First-principles data

Task: estimate the SevenNet-l3i5 (machine-learned potential) result for rhombohedral VTi4CN4 (R3m) (remark: without LO-TO splitting).
Answer: top zone-centre optical mode 605 cm⁻¹

Q: What does MACE-MPA-0 (machine-learned potential) give for Sb2GaAs3 (I-4m2) (remark: without LO-TO splitting)?
A: The top zone-centre optical mode is 207 cm⁻¹.

Q: What does MACE-MPA-0 (machine-learned potential) give for cubic SnIn2Li (Fm-3m) (remark: without LO-TO splitting)?
A: The top zone-centre optical mode is 163 cm⁻¹.

Q: What does DFT (LDA) give for cubic CaTlF3 (on the lattice of CsCaF3) (remark: without LO-TO splitting)?
A: The top zone-centre optical mode is 417 cm⁻¹.

Task: estimate the GFN1-xTB (tight binding) result for rhombohedral In5P2As3 (R3m) (remark: without LO-TO splitting).
Answer: top zone-centre optical mode 343 cm⁻¹

Q: What does SevenNet-0 (machine-learned potential) give for orthorhombic TiKOSe (Pmm2) (remark: doubtful: it relaxed to a cell whose proportions differ from the given one's by over 8%; without LO-TO splitting)?
A: The top zone-centre optical mode is 440 cm⁻¹.

Experiment gives TiSrO3 (cubic perovskite, Pm-3m) at ambient pressure a highest zone-centre phonon of 546.1 cm⁻¹ (single crystal, 300 K, FTIR reflectivity).
Task: estimate the DFT-PBEsol result for tausonite (TiSrO3) (at 4 GPa) (remark: without LO-TO splitting).
Answer: top zone-centre optical mode 558 cm⁻¹

Q: What does PET-OMat-S (machine-learned potential) give for a two-dimensional (2D) nanosheet of MoSe2 (+2.4% uniaxial strain in its plane, at right angles to a shortest lattice vector, other dimensions held) (remark: without LO-TO splitting)?
A: The top zone-centre optical mode is 343 cm⁻¹.

Q: What does PET-OMat-S (machine-learned potential) give for MnFeCo2Ni4 (Pmm2) (remark: without LO-TO splitting)?
A: The top zone-centre optical mode is 281 cm⁻¹.

Q: What does SevenNet-0 (machine-learned potential) give for trigonal InCuNi (P3m1) (remark: without LO-TO splitting)?
A: The top zone-centre optical mode is 223 cm⁻¹.

Q: What does MACE-MPA-0 (machine-learned potential) give for SnAlGe2 (Pmm2) (remark: without LO-TO splitting)?
A: The top zone-centre optical mode is 206 cm⁻¹.

As measured, TiBaO3 (R3m) has a highest zone-centre phonon of 522 cm⁻¹ (single crystal, Raman scattering).
Q: What does rigid-ion Morse (force field) give for rhombohedral TiBaO3 (remark: doubtful; without LO-TO splitting)?
A: The top zone-centre optical mode is 644 cm⁻¹.

Q: What does DFT-PBE give for RuRhAl2 (P4/mmm) (+1% uniaxial strain along [110]) (remark: without LO-TO splitting)?
A: The top zone-centre optical mode is 370 cm⁻¹.

Task: estimate the SevenNet-l3i5 (machine-learned potential) result for hexagonal Ni2STe (P-6m2) (remark: without LO-TO splitting).
Answer: top zone-centre optical mode 263 cm⁻¹

Q: What does DFT-PBE give for rhombohedral NbLiCl6 (R-3) (remark: without LO-TO splitting)?
A: The top zone-centre optical mode is 356 cm⁻¹.

Q: What does DFT-PBEsol give for InGaSbAs (R3m) (remark: without LO-TO splitting)?
A: The top zone-centre optical mode is 240 cm⁻¹.

Task: estimate the GFN1-xTB (tight binding) result for monoclinic SnGe (C2/m) (+1.5% biaxial strain in the (001) plane) (remark: without LO-TO splitting).
Answer: top zone-centre optical mode 215 cm⁻¹

Task: estimate the DFT-PBEsol result for cubic SnZrBa2O6 (Fm-3m) (remark: without LO-TO splitting).
Answer: top zone-centre optical mode 772 cm⁻¹

Q: What does SevenNet-l3i5 (machine-learned potential) give for trigonal WHfN2 (P-3m1) (remark: without LO-TO splitting)?
A: The top zone-centre optical mode is 478 cm⁻¹.

Task: estimate the PET-OMat-S (machine-learned potential) result for Zn4CBr4 (I4/mmm) (remark: without LO-TO splitting).
Answer: top zone-centre optical mode 504 cm⁻¹

Task: estimate the SevenNet-l3i5 (machine-learned potential) result for SnZn2Se2Te (P-3m1) (remark: without LO-TO splitting).
Answer: top zone-centre optical mode 133 cm⁻¹

Task: estimate the DFT-PBE result for Li4SrS2Br2 (P4/mmm) (remark: without LO-TO splitting).
Answer: top zone-centre optical mode 456 cm⁻¹

Task: estimate the DFT-PBEsol result for rhombohedral SrCaNF (R3m) (-0.5% biaxial strain in the (0001) plane) (remark: without LO-TO splitting).
Answer: top zone-centre optical mode 459 cm⁻¹

Task: estimate the EAM (force field) result for CuAl (P-6m2) (-2.25% uniaxial strain along [0001]) (remark: without LO-TO splitting).
Answer: top zone-centre optical mode 308 cm⁻¹